Simulation summary

crystal  space group  case  functional  result  observed
AgCu2TaTe4  P-42m  carriers: holes  a thermal average over PBEsol's bands (fitted to HSE06's, with spin-orbit coupling)  conductivity effective mass of holes from the HSE06 band structure 0.481 m₀  -
NiV2O6  C2/m  gap: HSE06, wavelength: 193, period: 100, width: 30, height: 180  Meep, on r2SCAN+U with the gap of HSE06  WGP extinction ratio at 193 nm 52.0 dB; optical transmission through the wire-grid polarizer (WGP) at 193 nm 22 %  -
CuInS2  Cmmm  -  DFT (r2SCAN)  formation energy -0.59 eV per atom  CuInS2 (I-42d): formation enthalpy -221.7 kJ/mol
orthorhombic Re₃Mo₄W₅C₁₂  Amm2, #38  -  DFT (r2SCAN)  net magnetic moment μ 0.00 μ_B/atom  -
Mg12SeS22  P3  -  hybrid DFT (HSE06)  net magnetic moment μ 0.00 μ_B/atom  -
monoclinic AuCa₂P  P2₁/m, #11  -  hybrid DFT (HSE06)  calculated min. direct gap 1.29 eV; D_calc 5.37 g cm⁻³; signed distance to the hull of all other phases (positive above) 33 meV per atom  -
monoclinic AgSi₂AsP₂  Cc, #9  -  DFT (r2SCAN)  D_calc 4.13 g cm⁻³; cohesive energy of the solid 3.73 eV per atom  -
Zr2(BO4)(AsO4)  I-4m2  -  DFT (r2SCAN)  cell volume per atom 10.7 Å³/atom  -
monoclinic RhFe₃YAs₁₂  P2₁/m, #11  -  DFT (r2SCAN)  D_calc 7.23 g cm⁻³; signed distance to the hull of all other phases (positive above) 25 meV per atom; cohesive energy of the solid 3.79 eV per atom  -
CuPdSe2Cl  Pnma  temperature: 300  r2SCAN+rVV10  LTC in the direction of easiest heat flow at 300 K from the phonon Boltzmann equation at the r2SCAN level 4.85 W m-1 K-1; average LTC at 300 K excluding isotope scattering, from r2SCAN Boltzmann transport calculations 4.28 W m-1 K-1; relative weight of four-phonon processes in the scattering of heat-conducting phonons at 300 K (r2SCAN Boltzmann transport) 9.1 %; phonon mean free path at 50% cumulative lattice thermal conductivity at 300 K (BTE, r2SCAN) 63.1 nm; aa component of the lattice thermal conductivity tensor at 300 K (BTE with r2SCAN force constants) 4.85 W m-1 K-1; r2SCAN lattice thermal conductivity κL in the b direction at 300 K from the phonon Boltzmann equation 3.02 W m-1 K-1  -
NiAs-type MgTe  -  -  strained cells' stresses (r2SCAN+rVV10)  longitudinal elastic modulus (AMSET input) 86 GPa  -
tetragonal Mg₃Li₂Rb₂H₃F₇  I4mm, #107  -  r2SCAN+rVV10  D_calc 3.29 g cm⁻³; signed distance to the hull of all other phases (positive above) 31 meV per atom; cohesive energy of the solid 3.96 eV per atom  -
(111)-oriented monoclinic TiCo₃O₈ surface  P2₁/c, #14  -  DFT (r2SCAN)  surface energy 0.96 J m-2  -
trigonal Ti₉O₂N₄  P-3c1, #165  -  DFT (r2SCAN)  width of the photon-energy interval showing hyperbolic behaviour 0.00 eV; CIELAB chroma C*ab 2; CIE L* 75; a* (redness/greenness) 0.00; b* 2; plasma energy (minimum over polarisation directions) 2.71 eV  -
Ga3P4H3  Cmc21  -  HSEsol  high-frequency relative permittivity 7.25; lowest optical phonon frequency ω_opt(Γ) 75 cm^-1; top of the phonon spectrum at Γ with the LO–TO correction applied 2433 cm^-1  -
Rb2Tl2HgMn5Te8  P21212  -  r2SCAN+rVV10  formation energy -0.65 eV per atom  -
cubic W₃Nb  Pm-3n, #223  -  DFT (r2SCAN)  bulk modulus K 272 GPa  -
(11-21)-oriented hexagonal Pd₅Ca surface  P6/mmm, #191  -  DFT (r2SCAN)  vacuum work function 4.47 eV  -
Ga4OSe4  P-3m1  -  DFT (r2SCAN)  cell volume per atom 24.3 Å³/atom  -
cubic Sn₂Cu₃Si₃P₆  I-43m, #217  -  HSEsol  calculated min. direct gap 0.48 eV; D_calc 4.71 g cm⁻³; signed distance to the hull of all other phases (positive above) 47 meV per atom  -
rhombohedral CaCs₂P₂O₆  R-3m, #166  -  hybrid DFT (HSE06)  calculated min. direct gap 7.28 eV; calculated electronic band gap Eg with SOC included 6.68 eV  -
2H-LiTaSe2  P63/mmc  -  hybrid DFT (HSE06)  cell volume per atom 17.9 Å³/atom  -
TiTaMo  C2/m  -  DFT (r2SCAN)  charge-current spin polarization Pj (majority spin positive) 0.00 %; smallest principal plasma frequency 3.69 eV; maximum directional plasma frequency ωp,max 4.58 eV; resistivity scaling figure of merit ρ0 × λ 11.3 10⁻¹⁶ Ω m²; ρ × λ (best axis) 9.2 10⁻¹⁶ Ω m²; (ρλ)_max (worst axis) 14.1 10⁻¹⁶ Ω m²  -
tetragonal W₂Ta₂TiN₃  I4/mmm, #139  -  r2SCAN, with independent particles  imaginary part of the film's refractive index at 193 nm 2.42; n_film(193 nm) 2.32; thickness for OD 3 at 193 nm 43 nm  -
tetragonal Ta₄K₃RbO₁₂  P4/mmm, #123  -  DFT (r2SCAN)  cell volume per atom 12.8 Å³/atom  -
tetragonal Ti₂HgPbO₆  P4₂/nmc, #137  -  r2SCAN+rVV10 with the gap of HSE06, with independent particles  imaginary part of the film's refractive index at 633 nm 0.00; n_film(633 nm) 2.81  -
B3O2F5  Cc  (021) surface  DFT (r2SCAN)  surface energy 0.13 J m-2  -
WBaO₄-II  -  -  r2SCAN+U  formation energy -2.78 eV per atom  WBaO4 (I41/a): formation enthalpy -1703 kJ/mol (298 K)
ScSnSbO6  P42nm  -  DFT (r2SCAN)  net magnetic moment μ 0.00 μ_B/atom  -
RbTlCdS3  Cc  -  r2SCAN+rVV10  bulk modulus K 31 GPa  -
monoclinic BaSeF  C2/m, #12  -  DFT (r2SCAN)  plasma energy (minimum over polarisation directions) 0.00 eV; middle principal plasma frequency normalised by the highest 0.96; total solar absorptance of a smooth, flat surface 67 %; T_vis (daylight, 10 nm thick film) 97 %; LSPR quality factor −ε′/ε″ (λ = 633 nm) 0.00; reflectivity R(λ = 633 nm) 5 %  -
rhombohedral Mg₉Y  R-3m, #166  -  DFT (r2SCAN)  formation energy 0.03 eV per atom  -